Computed values

| crystal | symmetry | system | functional | remark | result | expt. |
|---|---|---|---|---|---|---|
| tetragonal Ag2Sc3 | I4/mmm, tetragonal | - | HSE06 | - | formation energy -0.16 eV/atom | - |
| monoclinic HfS3 | P2_1/m, monoclinic | +1% uniaxial strain along [010] | r²SCAN+D3(BJ) | - | calculated minimum direct energy gap 1.541 eV | HfS3 (monoclinic ZrSe3-type, P21/m): smallest direct gap 2.3 eV (nanostructure, UV-vis-NIR absorption) |
| tetragonal Zn2HgMgS4 | I-42m, tetragonal | - | GLLB-SC | - | hole effective mass (harmonic mean over directions) 0.498 m0 | - |
| SrPd2In | R-3m | - | TASK | - | average DOS within approximately ±0.2 eV of the Fermi level 0.423 states/eV per atom | - |
| Na2GaH5 | P4/mmm | on the lattice of Na2AlH5 | AM05 | - | hole effective mass (harmonic mean over directions) 0.763 m0 | - |
| triclinic AlAgP2SeS5 | P1, triclinic | - | r2SCAN | - | CBM effective mass 0.39 m0 | - |
| monoclinic C2H2N4O12 | P2_1/c, monoclinic | +2.4% biaxial strain in the (010) plane | r²SCAN+D3(BJ) | - | cell length a 7.790 Å; cell length b 7.180 Å; unit-cell edge length c 8.384 Å; ρ 1.960 g/cm^3; ⟨d_NN⟩ 1.214 Å; smallest first-neighbour distance of oxygen 1.188 Å | C2H2N4O12 (P21/c): a = 7.549, b = 7.3, c = 8.376 Å (single crystal, 173 K, single-crystal X-ray diffraction, on the paper's own axes) |
| monoclinic Pt2HfNbS8 | C2/m, monoclinic | - | HSE06 | doubtful: it includes the strain energy of another functional's geometry | formation energy -0.91 eV/atom | - |
| rhombohedral WCl6 | R-3, rhombohedral | at 6 GPa | rev-vdW-DF2 | - | hole effective mass (harmonic mean over directions) 0.579 m0 | - |
| tetragonal HgCd2MgS4 | I-42m, tetragonal | -0.8% uniaxial strain along [100] | MACE-MPA-0 (machine-learned potential) | - | strain energy E_s 0.108 meV per atom; applied uniaxial stress (σ > 0 for tension) -0.167 GPa | - |
| MnFe3Ni8 | Fmmm | +1.5% shear strain between [001] and [010] | HSE06 | - | average DOS within approximately ±0.4 eV of the Fermi level 0.262 states/eV per atom; spin polarization near the Fermi level -17.99 %; max. atomic spin moment m_s 3.828 Bohr magnetons | - |
| Ni3In | P63/mmc | - | LDA (VWN) | - | average DOS within approximately ±0.2 eV of the Fermi level 1.403 states/eV per atom; max. atomic spin moment m_s 0.000 Bohr magnetons | - |
| CsLaSi2O6 | P4/mmm | on the lattice of CsLaGe2O6 | HSEsol | - | calculated minimum direct energy gap 1.832 eV | - |
| pyrite-type PtO2 | - | - | r2SCAN | - | cell length a 4.933 Å; ρ 12.57 g/cm^3; ⟨d_NN⟩ 2.016 Å | PtO2 (P-3m1): density 10.2 g/cm³ |
| rhombohedral Ga6InSb5As2 | R3m, rhombohedral | - | vdW-DF-C09 | doubtful: it includes the strain energy of another functional's geometry | formation energy -0.14 eV/atom | - |
| monoclinic Pb5SrSe6 | C2/m, monoclinic | - | MGGAC | - | CBM effective mass 0.22 m0 | - |